First-principles data

With DFT (LDA), we obtain for Hg2Be3Se3Te2 in Cm a computed bandgap of 0.37 eV.
With DFT (PBEsol), we obtain for tin selenide in P6$_3$mc a computed bandgap of 0.40 eV. As measured, SnSe (Pnma) has a band gap of 0.88 eV (polycrystal, 95% dense, UV-Vis-NIR reflectance).
Calculations on MnRhCoSi in F-43m with HSE12 yield a density of states within about 0.2 eV of the Fermi energy of 0.216 states/eV per atom, a degree of spin polarisation around E$_F$ of 47.25 % and a maximum site-projected spin moment of 3.859 Bohr magnetons.
With PET-OMat-S (machine-learned potential), we obtain for Fe$_7$Co$_3$PdNi$_3$ in P4mm a formation energy per atom of -0.01 eV/atom.
With hybrid DFT (HSE06), we obtain for SrCaCoMoO6 in I-4 a net magnetization of 0.30 μB/atom.
Calculations on Ni$_8$Al$_2$P in Immm with DFT (PBEsol) yield a density of states within about 0.4 eV of the Fermi energy of 0.728 states/eV per atom.
Calculations on TaAgCu4 in F-43m with hybrid DFT (HSE06) yield a lowest ω$_{opt}$(Γ) (< 0 if imaginary) of 89.05 cm⁻¹.
With DFT (r2SCAN), we obtain for HfFeRhIn in F-43m (keeping the HfFeRhAl lattice) a maximum site-projected spin moment of 0.080 Bohr magnetons, a Hill-averaged Poisson ratio of 0.296, a speed of sound (longitudinal, polycrystalline) of 5.934 km s⁻¹, a polycrystalline transverse sound velocity of 3.196 km s⁻¹ and a Debye temperature derived from elastic moduli of 437.9 K.
Calculations on Mn5Co6Si in Immm (+4.5% biaxial strain in the (001) plane, other dimensions held) with DFT (PBEsol) (remark: doubtful) yield a density of states within about 0.4 eV of the Fermi energy of 0.830 states/eV per atom, a degree of spin polarisation around E$_F$ of 57.70 % and a strain-induced change in total energy of 67.11 meV/atom.
With PET-OMAD-S (machine-learned potential), we obtain for Pt$_6$GeSi$_2$ in Fmmm (+1.6% isotropic strain within the (001) plane) a strain-induced change in total energy of 8.100 meV/atom and an average in-plane normal stress (+ tensile, − compressive) of 5.226 GPa.
With DFT (PBEsol), we obtain for TiIrCuIn in F-43m a lowest ω$_{opt}$(Γ) (< 0 if imaginary) of 100.3 cm⁻¹.
Calculations on V$_2$Au in C2/m (+0.5% isotropic strain within the (100) plane) with DFT (r2SCAN) yield a density of states within about 0.2 eV of the Fermi energy of 0.941 states/eV per atom, a strain-induced change in total energy of 0.524 meV/atom and an average in-plane normal stress (+ tensile, − compressive) of 1.188 GPa.
With rev-vdW-DF2, we obtain for TaNb$_2$WS$_8$ in P-6m2 a density of states within about 0.4 eV of the Fermi energy of 0.532 states/eV per atom.
With vdW-DF2, we obtain for AlB7P6As2 in P3m1 (remark: doubtful: it includes the strain energy of another functional's geometry) a formation energy per atom of -0.17 eV/atom.
With DFT (r2SCAN), we obtain for Na$_5$CuO$_2$Te in P4/mmm (applied [100]–[001] shear of +2.4%) (remark: doubtful: the cell may not be fully relaxed) a CBM effective mass of 0.62 m_0.
With DFT (LDA), we obtain for ordered Sn$_{0.5}$Ge$_{0.5}$Se in R-3m a formation energy per atom of -0.37 eV/atom.
With GAM, we obtain for ordered Ba$_{0.5}$Sr$_{0.5}$Cl$_2$ in P4/mmm a static ε$_r$ of 8.4.
With DFT (PBEsol), we obtain for LaPd$_6$Sb in P4/mmm a density of states within about 0.2 eV of the Fermi energy of 0.301 states/eV per atom, a polycrystalline shear modulus in the Voigt-Reuss-Hill approximation of 50.18 GPa, an aggregate Young's modulus Y (VRH) of 135.4 GPa, an elastic tensor component C$_{11}$ of 203.9 GPa, an elastic tensor component C$_{12}$ of 112.0 GPa and an elastic tensor component C$_{13}$ of 128.6 GPa.
Calculations on Zr2FeRh in Fm-3m with DFT (PBEsol) yield a density of states within about 0.2 eV of the Fermi energy of 0.744 states/eV per atom, a mean Fermi speed of 3.927 10⁵ m/s, a degree of spin polarisation around E$_F$ of 18.24 %, a maximum site-projected spin moment of 1.063 Bohr magnetons and an energy relative to the Cmmm phase of 20.24 meV/atom.
With DFT (PBEsol), we obtain for Sn4Zn2S3Se3 in C2/m (at 1.5 GPa) a cell volume per atom of 21.8 Å³ per atom.
Calculations on Mo$_5$Ge in Cmmm with DFT (PBEsol) yield a cell volume per atom of 15.1 Å³ per atom.
Calculations on divanadium carbide in I4/mcm with WC yield a density of states within about 0.2 eV of the Fermi energy of 0.476 states/eV per atom.
Calculations on Sr$_2$AuO$_2$I in R-3m with DFT (r2SCAN) yield a CBM effective mass of 0.62 m_0.
With DFT (PBEsol), we obtain for Ga$_6$AlAs$_6$Sb in R3m (-1.5% isotropic strain within the (11-20) plane) a strain-induced change in total energy of 4.857 meV/atom and an average in-plane normal stress (+ tensile, − compressive) of -2.154 GPa.